{"formula": "spherocobaltite (cobalt(II) carbonate)", "xc": "r2SCAN+U", "average volume per atom [Å^3/atom]": 9.4, "measured": "volume 9.39 Å³/atom (diffraction)"}
{"formula": "Ca3LaMnBi5", "sg": "Amm2", "xc": "r2SCAN", "E_f [eV/atom]": -0.78}